{"compound": "K", "space_group": "Im-3m", "method": "PBE", "cell volume per atom [A^3/atom]": 64.3, "expt.": "volume = 71.77 Å³/atom (66 K, diffraction)"}
{"compound": "Si3C5", "space_group": "P-43m", "method": "revPBE", "cell volume per atom [A^3/atom]": 9.3}
{"compound": "LiSbS2", "space_group": "P21/m", "method": "PBE", "cell volume per atom [A^3/atom]": 21.9}
{"compound": "ZnCd4SSe2Te2", "space_group": "Cm", "method": "Stillinger-Weber (force field)", "cell volume per atom [A^3/atom]": 28.3}
{"compound": "zirconium(IV) chloride (ZrCl4)", "space_group": "P2/c", "method": "PET-OMat-S+D3(BJ) (machine-learned potential)", "cell volume per atom [A^3/atom]": 27.7, "expt.": "volume = 27.82 Å³/atom (diffraction)"}
{"compound": "Al4Ga4Si3GeO20", "space_group": "P1", "method": "PBE", "cell volume per atom [A^3/atom]": 11.8}
{"compound": "Zn5HgTe6", "space_group": "Cm", "method": "Stillinger-Weber (force field)", "cell volume per atom [A^3/atom]": 29.2}
{"compound": "AlInN2", "space_group": "Pmc21", "method": "PBE", "cell volume per atom [A^3/atom]": 13.1}
{"compound": "Sc2YN3", "space_group": "P-3m1", "method": "PBE", "cell volume per atom [A^3/atom]": 12.6}
{"compound": "ScLuSi2O7", "space_group": "C2", "method": "PBE", "cell volume per atom [A^3/atom]": 12.2}
{"compound": "ZrSnS4", "space_group": "Imma", "method": "PBEsol", "cell volume per atom [A^3/atom]": 23.1}
{"compound": "AlZrN2", "space_group": "P-3m1", "method": "PET-OMat-S (machine-learned potential)", "cell volume per atom [A^3/atom]": 10.7}
{"compound": "AuCuAl2", "space_group": "P21/m", "method": "PET-MAD-S 1.6 (machine-learned potential)", "cell volume per atom [A^3/atom]": 15.6}
{"compound": "SnZn2Cd2GeO8", "space_group": "Pmm2", "method": "PBEsol", "cell volume per atom [A^3/atom]": 12.3}
{"compound": "Ga3Te2Se", "space_group": "Cm", "method": "PBE+D3(BJ)", "cell volume per atom [A^3/atom]": 28.0}
{"compound": "Al2PO5", "space_group": "P-1", "method": "r2SCAN", "cell volume per atom [A^3/atom]": 9.7}
{"compound": "SnGeS3Se", "space_group": "P1", "method": "PET-MAD-S 1.6 (machine-learned potential)", "cell volume per atom [A^3/atom]": 27.2}
{"compound": "α-tantalum hemicarbide", "method": "PBEsol", "cell volume per atom [A^3/atom]": 13.6, "expt.": "volume = 13.77 Å³/atom (293 K, diffraction)"}
{"compound": "MoWTaAsP2", "space_group": "Cm", "method": "SevenNet-l3i5 (machine-learned potential)", "cell volume per atom [A^3/atom]": 15.7}
{"compound": "MoWGeSi3", "space_group": "Amm2", "method": "PBEsol", "cell volume per atom [A^3/atom]": 13.7}
{"compound": "AgCuO", "space_group": "Cmme", "method": "LDA", "remark": "doubtful: it relaxed to a cell whose proportions differ from the given one's by over 8%", "cell volume per atom [A^3/atom]": 14.0}
{"compound": "tantalum monocarbide (TaC)", "space_group": "Amm2", "method": "PBEsol", "cell volume per atom [A^3/atom]": 11.3, "expt.": "TaC (Fm-3m): volume = 11.04 Å³/atom (diffraction)"}
{"compound": "Sn2Ge3SeTe4", "space_group": "Cm", "method": "PET-OMAD-S (machine-learned potential)", "cell volume per atom [A^3/atom]": 27.5}
{"compound": "bismuth telluride chloride (BiTeCl)", "space_group": "P63mc", "method": "PBE+D3(BJ)", "cell volume per atom [A^3/atom]": 32.4}
{"compound": "ZnCdSe2", "space_group": "R3m", "method": "PBE", "cell volume per atom [A^3/atom]": 26.6}
{"compound": "Na4Zn4SiCSe2", "space_group": "I4mm", "method": "PBEsol", "cell volume per atom [A^3/atom]": 19.3}
{"compound": "In2Sc3N5", "space_group": "I4/mmm", "method": "PBE", "cell volume per atom [A^3/atom]": 12.2}
{"compound": "Mo3WTe8", "space_group": "Pmm2", "method": "rev-vdW-DF2", "cell volume per atom [A^3/atom]": 25.4}
{"compound": "ZnCdMgS2O", "space_group": "Cmc21", "method": "SevenNet-l3i5 (machine-learned potential)", "cell volume per atom [A^3/atom]": 19.1}
{"compound": "InGa2AlO6", "space_group": "Cm", "method": "MACE-MPA-0 (machine-learned potential)", "cell volume per atom [A^3/atom]": 11.4}
{"compound": "BiSbSe2S", "space_group": "R3m", "method": "PBE+D3(BJ)", "cell volume per atom [A^3/atom]": 26.3}
{"compound": "HgCdI4", "space_group": "P-4m2", "method": "PBE+D3(BJ)", "cell volume per atom [A^3/atom]": 40.3}